Simulation summary

We ran r2SCAN meta-GGA on BaCrTeO6 [C2, no. 5] and found that its largest spin moment within a sphere is 1.64 μB. When Zr2Zn3 [Cmcm, no. 63] is calculated with r2SCAN meta-GGA, the largest spin moment within a sphere is 0.26 μB. We ran r2SCAN meta-GGA on LiCrHfS4 [Imma, no. 74] and found that its largest spin moment within a sphere is 2.78 μB and its best other order less best altermagnet is -28 meV per magnetic atom. When TiTaFe2Ir2Al2 [P-4m2] is calculated with r2SCAN meta-GGA, the largest spin moment within a sphere is 1.47 μB and the best other order less best altermagnet is -10 meV per magnetic atom. When La4Fe3C5 [C2/m, no. 12] is calculated with r2SCAN meta-GGA, the largest spin moment within a sphere is 2.44 μB. We ran r2SCAN+U on Ra2Cu(PO4)2 [C2/m, no. 12] and found that its largest spin moment within a sphere is 0.72 μB. In the lab, UCu2Si2 (I4/mmm) shows an ordered moment of 2 μB (for U, neutron powder diffraction). We ran r2SCAN meta-GGA on UCu2Si2 [I4/mmm] and found that its largest spin moment within a sphere is 2.34 μB. When TiVPd [P4/nmm, no. 129] is calculated with r2SCAN meta-GGA, the largest spin moment within a sphere is 0.71 μB.